When alpha-cristobalite germanium(IV) oxide(001) surface (18.0 Å slab) is calculated with DFT (r2SCAN), the CBM depth below vacuum is 5.6 eV. We ran DFT (r2SCAN) on a (110) film of CsCl (about 8 Å thick) and found that its CBM depth below vacuum is 0.5 eV. When the (11-20) surface of Ga3PAsSb in P3m1 (8.1 Å film) is calculated with DFT (LDA), the CBM depth below vacuum is 4.3 eV. When the (0001) surface of GaInO3 in R-3 (14.1 Å film) is calculated with PBE0@PBE, the CBM depth below vacuum is 3.8 eV. When a (110)-oriented surface of AlN (aluminium nitride) in F-43m (9.3 Å slab) is calculated with RPBE, the CBM depth below vacuum is 2.8 eV. Experimentally, AlN (phase not stated) has an electron affinity of 1.9 eV (clean surface, approximate). When the (010) surface of InGa3P4 in Cm (9.8 Å film) is calculated with PBE0@PBE, the CBM depth below vacuum is 3.7 eV. When TiGeO4(010) surface in Cmmm (9.8 Å slab) is calculated with LAK, the CBM depth below vacuum is 6.5 eV. We ran DFT (r2SCAN) on a (010)-oriented surface of mohite (dicopper tin trisulfide) (17.5 Å slab) and found that its CBM depth below vacuum is 4.8 eV. We ran PBEsol+D3(BJ) on a nanosheet of Cd2ZnCl6 in C2/m (layer number N = 1) and found that its CBM depth below vacuum is 4.0 eV. We ran DFT (PBE) on wurtzite cadmium monosulfide(11-20) surface in P63mc (4.2 Å slab) and found that its CBM depth below vacuum is 3.8 eV. In the lab, CdS (P63mc) shows an electron affinity of 4.8 eV (single crystal, photoemission). We ran DFT (PBE) on InGaAlP3(010) surface in Cm (8.0 Å slab) and found that its CBM depth below vacuum is 4.0 eV. We ran hybrid DFT (HSE06) on SnGe(010) surface in Imm2 (slab thickness 7.2 Å, H-passivated) and found that its CBM depth below vacuum is 4.2 eV. When antifluorite dipotassium telluride(111) surface (19.0 Å slab) is calculated with DFT (PBEsol), the CBM depth below vacuum is 1.5 eV. When the (11-20) surface of InGaS3 in R3c (9.5 Å film) is calculated with DFT (PBEsol), the CBM depth below vacuum is 5.4 eV. When ferroelectric orthorhombic hafnium(IV) oxide(100) surface (10.4 Å slab) is calculated with HSE06@PBE, the CBM depth below vacuum is 2.3 eV. In experiments on HfO2 (phase not stated), the electron affinity is 2.5 eV. We ran PW91 on the (001) surface of NaSb in P21/c (16.4 Å film) and found that its CBM depth below vacuum is 2.7 eV. When the (010) surface of In2AlP3 in Imm2 (18.2 Å film) is calculated with PBE+D3(BJ), the CBM depth below vacuum is 3.9 eV. When the (110) surface of double perovskite Cs2AgInF6 in Fm-3m (6.4 Å film) is calculated with DFT (PBEsol), the CBM depth below vacuum is 3.8 eV. We ran MS2 on the (10-10) surface of wurtzite MgO in P63mc (8.6 Å film) and found that its CBM depth below vacuum is 2.4 eV. Experiment gives MgO (Fm-3m) an electron affinity of 1 eV. We ran DFT (PBE) on a (010)-oriented surface of SiO2 (silicon(IV) oxide) in Pna21 (7.1 Å slab) and found that its CBM depth below vacuum is 4.5 eV. Experimentally, SiO2 (amorphous) has an electron affinity of 0.9 eV (298 K). When a (111)-oriented surface of vacancy-ordered double perovskite cesium hexaiodotellurate(IV) (20.1 Å slab) is calculated with DFT (r2SCAN), the CBM depth below vacuum is 4.3 eV. When a nanosheet of Mo3S4SeTe in Cm (layer number N = 1) is calculated with r2SCAN+D3(BJ) (remark: doubtful), the CBM depth below vacuum is 3.9 eV. We ran DFT (PBEsol) on a nanosheet of Hf2SnS3Se3 and found that its CBM depth below vacuum is 5.5 eV. When InGa4As5(100) surface in Imm2 (4.1 Å slab) is calculated with DFT (PBE), the CBM depth below vacuum is 3.7 eV. We ran HSE06@PBE on a nanosheet of Sb4S3Te3 in C2/m (layer number N = 1) and found that its CBM depth below vacuum is 4.4 eV. When a nanosheet of Pb3SnI8 in P2/m (layer number N = 1) is calculated with DFT (LDA), the CBM depth below vacuum is 4.1 eV. When zinc-blende SiGe(110) surface (slab thickness 4.0 Å, H-passivated) is calculated with BLYP, the CBM depth below vacuum is 2.8 eV. We ran HSE06@PBE on GeSiO4(100) surface in Pmn21 (8.4 Å slab) and found that its CBM depth below vacuum is 5.3 eV. We ran DFT (LDA) on CsHClF(010) surface in Ima2 (10.3 Å slab) and found that its CBM depth below vacuum is 2.0 eV. When a sheet of Sb2Se3 in Pnma (1 layer) is calculated with rev-vdW-DF2, the CBM depth below vacuum is 4.6 eV. Experiment gives Sb2Se3 (Pnma) an electron affinity of 4.15 eV. We ran MS2 on antifluorite disodium selenide(110) surface in Fm-3m (4.8 Å slab) and found that its CBM depth below vacuum is 2.0 eV. When a sheet of HfSSe in P3m1 (2 layers) is calculated with DFT (LDA) (remark: doubtful), the CBM depth below vacuum is 5.3 eV.